Computed values

According to r2SCAN, HgGeO3 [R-3c] has a volume per atom of 10.7 A^3/atom.
At the HSE06+D3 level, Sb4Se4BrCl3 [P3m1] shows a volume per atom of 29.1 A^3/atom.
At the PBEsol+D3 level, In4PAs3 [Pm] shows a volume per atom of 27.5 A^3/atom.
At the mBEEF level, zinc-blende ZnSe shows a volume per atom of 23.5 A^3/atom. Experiment gives it a volume of 22.76 Å³/atom (diffraction).
At the MACE-MPA-0+D3(BJ) (machine-learned potential) level, MgCd2Zn2S5 [Imm2] shows a volume per atom of 22.2 A^3/atom.
At the HSE06 level, Mg2ScPd2 [C2/m] ([001] axis strained uniaxially by -0.8%) shows a volume per atom of 17.7 A^3/atom.
At the r2SCAN+D3(BJ) level, HfSn2S6 [P-3m1] shows a volume per atom of 22.8 A^3/atom.
According to PET-MAD-S 1.6 (machine-learned potential), AlBAs2 [P-4m2] ((001) in-plane biaxial strain of +0.75%) has a volume per atom of 18.2 A^3/atom.